Calculated properties

We ran SevenNet-0 (machine-learned potential) on HfCoNiSi2 (I-4m2) and found that its bulk modulus B_0 is 174 GPa.
When ordered Sn0.375Si0.625 (P-43m) ([111] axis strained uniaxially by +1.2%) is calculated with GFN1-xTB (tight binding), the min. optical phonon freq. at Γ (imag. as negative) is 30.87 1/cm.
We ran PET-OMat-S (machine-learned potential) on ordered Sn0.2Si0.8C (P3m1) (-3.6% isotropic strain within the (0001) plane) and found that its E_strained − E_unstrained is 46.41 meV/atom and its avg. in-plane stress (+ = tension) is -19.03 GPa.
When V2Al5Ge5 (Cmcm) is calculated with GGA-PBE, the largest local magnetic moment (spin contribution) is 0.000 Bohr magnetons.
We ran GGA-PBEsol on Sr2HfZrO6 (Pmm2) (P = 9 GPa) and found that its effective mass of electrons is 0.53 m_e.
When Sr6SiGeO2 (Pmma) (33% unlike-species pairs, Pmma ordering) is calculated with MACE-MPA-0 (machine-learned potential), the E − E(Imm2 ordering) is 1.469 meV/atom.
We ran GLLB-SC on rhombohedral BaTiO3 (R3m) (-3% biaxial strain in the (0001) plane) and found that its effective mass of electrons is 0.86 m_e. Experiment gives unstrained BaTiO3 (phase not stated) an electron mass of 10 m_e (smallest effective mass, slightly oxygen-deficient).
We ran PET-OMat-S+D3(BJ) (machine-learned potential) on CaMgSi (Pnma) and found that its min. optical phonon freq. at Γ (imag. as negative) is 125.7 1/cm.
We ran GFN1-xTB (tight binding) on ordered Ge0.5Si2.5N4 (F-43m) and found that its calculated energy gap is 3.73 eV.
When a sheet of Hf2TeSeS2 (+0.5% biaxial strain in its plane) is calculated with HSE06@PBE, the VBM depth below vacuum is 6.01 eV.
When CoAl3 (Pm-3m) is calculated with EAM (force field) (remark: without LO-TO splitting), the highest Γ-point phonon frequency is 372 1/cm.
We ran GGA-PBEsol on GaBi5 (P-62m) (remark: doubtful) and found that its average DOS within approximately ±0.2 eV of the Fermi level is 0.587 states/eV per atom.
When AlB7As8 (P-6m2) is calculated with GFN1-xTB (tight binding) (remark: without LO-TO splitting), the highest Γ-point phonon frequency is 852 1/cm.
When Pt3NiGeSi3 (Pm) (-0.8% isotropic strain within the (001) plane) is calculated with GGA-PBE, the distance from Pt to its farthest first-shell neighbor is 3.009 Å and the ε_zz (z normal to the (001) plane) is 0.898 %.
When ordered PtGe0.25Si0.75 (Pm) ([010] axis strained uniaxially by -1.5%) is calculated with GGA-PBEsol, the V/N is 15.2 Å³/atom.
When ordered Sn0.25Si0.75C (P-43m) is calculated with PBEsol+SOC, the directionally averaged hole effective mass (harmonic mean) is 0.602 m_e.
We ran GGA-PBEsol on IrCoNiSi6 (P3m1) and found that its crystallographic density D_x is 6.504 g/cc, its mean distance to the closest neighbouring atom is 2.316 Å, its unit-cell edge length a is 3.848 Å, its lattice parameter c is 9.521 Å and its avg. NN distance at the Ir site (8 neighbors) is 2.433 Å.
When WS2 (P6_3/mmc) ([1-100] axis strained uniaxially by -0.75%) is calculated with DFT-LDA, the directionally averaged hole effective mass (harmonic mean) is 0.640 m_e. In experiments on WS2 (single-layer 2H, P63/mmc), the hole mass is 0.45 m_e (monolayer, doped, 85 K, ARPES).
When SrHfO3 (P4/mbm) (-3% isotropic strain within the (110) plane) is calculated with PET-OMAD-S (machine-learned potential), the min. optical phonon freq. at Γ (imag. as negative) is -70.82 1/cm.
When TiSiC2 (P6_3mc) (+3% isotropic strain within the (0001) plane) is calculated with DFT-LDA, the calculated minimum direct band gap is 1.054 eV.
When rutile-type SiO2 is calculated with PBE0, the calculated minimum direct band gap is 8.226 eV. Experiment gives SiO2 (P42/mnm) an optical gap of 8.75 eV (single crystal, 290 K, optical absorption threshold).
We ran PBE+U on Na4MnAuO5 (Cmcm) and found that its calculated lowest unoccupied minus highest occupied band energy on the Brillouin-zone sampling grid (can exceed the band gap, 0 if smaller than 0.1 eV) is 0.64 eV.
When ordered Bi2Se0.5Te2.5 (R-3m) is calculated with optB88-vdW, the ΔH_f is -0.29 eV atom⁻¹.
When CSi3 (P3) is calculated with mBJ, the effective mass of electrons is 0.47 m_e.
We ran PBE+U on EuYSi4N7 (P6_3mc) and found that its largest local magnetic moment (spin contribution) is 6.740 Bohr magnetons.
We ran WC on LaBiAl2O6 (R32) (-1.5% isotropic strain within the (0001) plane) and found that its calculated minimum direct band gap is 2.749 eV.
We ran GGA-PBE on In4NAsSb2 (R3m) and found that its average DOS within approximately ±0.2 eV of the Fermi level is 0.205 states/eV per atom.
When Ga2AlB3N6 (R3) (P = 3 GPa) is calculated with r²SCANh, the calculated energy gap is 2.81 eV.
When MgCd2Zn2O5 (R3m) is calculated with GGA-PBE, the V/N is 14.1 Å³/atom.
We ran GGA-PBEsol on a 2D form of GaSe and found that its VBM depth below vacuum is 5.85 eV.
We ran GGA-PBE on ordered W0.5Mo0.5 (Cmmm) ([001] axis strained uniaxially by +1%) (remark: doubtful) and found that its E_strained − E_unstrained is 1.506 meV/atom.
We ran r²SCAN on TiWNb3Ru5 (Pm) and found that its ΔH_f is -0.32 eV atom⁻¹.